{"formula": "ordered Ba0.5Ca0.5ZrO3", "sg": "Cmmm", "xc": "GW (G₀W₀@PBE)", "calculated band gap [eV]": 4.66}
{"formula": "cubic double perovskite barium ferromolybdate", "xc": "DFT (PBE)", "mean atomic volume [Å^3/atom]": 13.5, "experimental value": "volume 13.13 Å³/atom (diffraction)"}
{"formula": "AlGaInSb3", "sg": "P3m1", "case": "+0.5% biaxial strain parallel to (0001)", "xc": "AM05", "mean atomic volume [Å^3/atom]": 31.1}
{"formula": "KPbCO3F", "sg": "P-6m2", "xc": "SevenNet-0+D3(BJ) (machine-learned potential)", "mean atomic volume [Å^3/atom]": 16.9}
{"formula": "carborundum", "sg": "Cm", "xc": "DFT (PBEsol)", "minimum first-shell distance around Si [Å]": 1.833, "longest Si–neighbour distance in the first coordination sphere [Å]": 1.947}
{"formula": "Ag13Mg3", "sg": "P4mm", "xc": "DFT (PBEsol)", "DOS within ~0.4 eV of EF [states/eV per atom]": 0.266}
{"formula": "BiIn3O6", "sg": "R3", "xc": "DFT (PBEsol)", "bulk elastic modulus [GPa]": 146}
{"formula": "CoV2S2Se2", "sg": "Cm", "xc": "DFT-LDA", "formation energy per atom [eV per atom]": -0.87}
{"formula": "CuWO4", "sg": "P-1", "case": "-1% uniaxial strain along [010]", "xc": "DFT (PBE)", "longest O–neighbour distance in the first coordination sphere [Å]": 2.043, "mean transverse strain ε_trans [%]": 0.374}
{"formula": "Li2RhAl", "sg": "F-43m", "case": "+3.6% uniaxial strain along [110], other dimensions held", "xc": "r2SCAN meta-GGA", "DOS within ~0.2 eV of EF [states/eV per atom]": 0.324, "Fermi-surface average of vF [10⁵ m/s]": 7.959, "σ (uniaxial, tension positive) [GPa]": 5.225}
{"formula": "dimanganese trisulfide", "sg": "R-3c", "xc": "DFT (PBEsol)", "remark": "not the ground state", "maximum local spin moment [μ_B]": 1.911}
{"formula": "Ru3Mo", "sg": "P-6m2", "xc": "DFT (PBE)", "mean atomic volume [Å^3/atom]": 14.2}